- NbSe₂, ultrathin sheet: PET-OMAD-S (machine-learned potential) (remark: without LO-TO splitting) ω_max(Γ) 300 1/cm
- MnCr₂O₄ [Fd-3m, no. 227]: DFT-LDA highest spin moment of any atom 4.238 Bohr magnetons
- CuGe₃Te₄ [Cmmm, no. 65], at 6 GPa: DFT (PBE) a 8.009 angstrom, lattice parameter b 11.38 angstrom, unit-cell edge length c 4.029 angstrom, D_calc 7.158 g/cc, ⟨dNN⟩ 2.804 angstrom, d_min(Cu–first shell) 2.764 angstrom
- YSc₄Al₂N₇ [I4mm, no. 107]: r2SCAN meta-GGA volume per atom 11 Å³/atom
- La4N3F3 [P2/m], -1.5% biaxial strain in the (001) plane: DFT (PBE) (remark: doubtful) mh* (harmonic average over directions) 1.575 mₑ
- ScTaAl₂ [Pmn2₁, no. 31]: DFT (PBEsol) average DOS within approximately ±0.2 eV of the Fermi level 0.631 states/eV per atom
- Ag₂YInS₄ [I-4, no. 82]: DFT-LDA theoretical band gap Eg 1.3 eV
- SrCu2Sb2 [P4/nmm], +1% biaxial strain in the (001) plane: r2SCAN meta-GGA a 4.609 angstrom, unit-cell edge length c 10.68 angstrom, D_calc 6.711 g/cc, ⟨dNN⟩ 2.788 angstrom, d_min(Sr–first shell) 3.422 angstrom, maximum first-shell Sr–neighbour separation r_max 3.903 angstrom [expt.: unstrained SrCu2Sb2 (CaBe2Ge2-type tetragonal, P4/nmm): a = 4.516, c = 10.901 Å (300 K, powder XRD)]
- RuAsI [P-6m2]: optB88-vdW average DOS within approximately ±0.2 eV of the Fermi level 1.167 states/eV per atom
- alpha-CuInSe₂, +1% uniaxial strain along [001]: PET-OMAD-S (machine-learned potential) volume per atom 24 Å³/atom [expt.: unstrained CuInSe2 (I-42d): volume 24.29 Å³/atom (diffraction)]
- SnW₂MoS₈ [P3m1, no. 156], -3% uniaxial strain along [11-20]: GFN1-xTB (tight binding) (remark: doubtful: it relaxed to a cell whose proportions differ from the given one's by over 8%) volume per atom 17 Å³/atom
- w-InN, +1% biaxial strain in the (0001) plane: GFN1-xTB (tight binding) strain energy 1.443 meV/atom, avg. in-plane stress (+ = tension) 1.300 GPa